First-principles data

Calculations on ordered Ta₀.₆₂₅Nb₀.₃₇₅C [R3m] (+1.5% uniaxial strain along [0001], other dimensions held) with PBE yield an average nearest-neighbor distance of 2.246 Å, a distance from tantalum to the closest atom in its first coordination shell of 2.236 Å and a d_max from Ta to its first coordination shell of 2.257 Å.

With PBEsol, we obtain for Co₆AlTa [P6̄m2] a volume of 11.3 A^3/atom.

With HSE06@PBE, we obtain for sodium nitrite [Imm2] (+2% uniaxial strain along [010], other dimensions held) a calculated min. direct gap of 4.588 eV. Measurements on unstrained NaNO2 (Imm2) find an optical gap of 3.14 eV (293.15 K, optical absorption edge).

Calculations on Mg4ZnCdO6 [Pm] (+1% biaxial strain in the (001) plane) with r²SCAN yield an E_strain of 2.101 meV/atom and a direction-averaged in-plane stress σ_ip (positive for tension) of 3.369 GPa.

Calculations on ordered Sn₀.₂₅Si₀.₇₅O₂ [C2/m] with LDA yield a conduction-band effective mass of 0.39 m₀.

With PBEsol, we obtain for LiKH₂S₂ [P4̄m2] (at 16 GPa) a calculated electronic band gap of 1.35 eV.

With r²SCAN, we obtain for ZnN₄H₈Br₂ [C2/m] (+2% biaxial strain in the (001) plane, other dimensions held) an average nearest-neighbor distance of 1.302 Å, a distance from bromine to the closest atom in its first coordination shell of 2.534 Å and a d_max from Br to its first coordination shell of 2.534 Å.

With GW (G0W0 from PBE), we obtain for ordered In₀.₅Al₀.₅N [P3m1] (+1.5% uniaxial strain along [0001]) a calculated min. direct gap of 1.532 eV. In the lab, In0.5Al0.5N (alloy, wurtzite, P63mc) shows an optical gap of 2.56 eV (film, sputtered on sapphire, degenerate n-type 10^20-10^21 cm-3, Burstein-Moss shifted).

With PBE+D3(BJ), we obtain for CuAg₃I₄ [P4̄3m] (+1.6% biaxial strain in the (110) plane) (remark: doubtful: it includes the strain energy of another functional's geometry) an E_strain of 7.312 meV/atom.

With PBEsol, we obtain for B2 PdMn (-2% uniaxial strain along [001]) a theoretical density of 9.389 g/cm^3, an average nearest-neighbor distance of 2.647 Å, a distance from palladium to the closest atom in its first coordination shell of 2.647 Å, a d_max from Pd to its first coordination shell of 2.647 Å and an average transverse strain of 1.307 %.

Calculations on Al2SbAs [P-4m2] with LDA yield a conduction-band effective mass of 0.14 m₀.

With SevenNet-l3i5 (machine-learned potential), we obtain for AgNi [R3̄m] (+1.5% uniaxial strain along [0001]) a lowest Γ-point phonon frequency excluding acoustic modes (imaginary reported as negative) of 95.23 cm-1.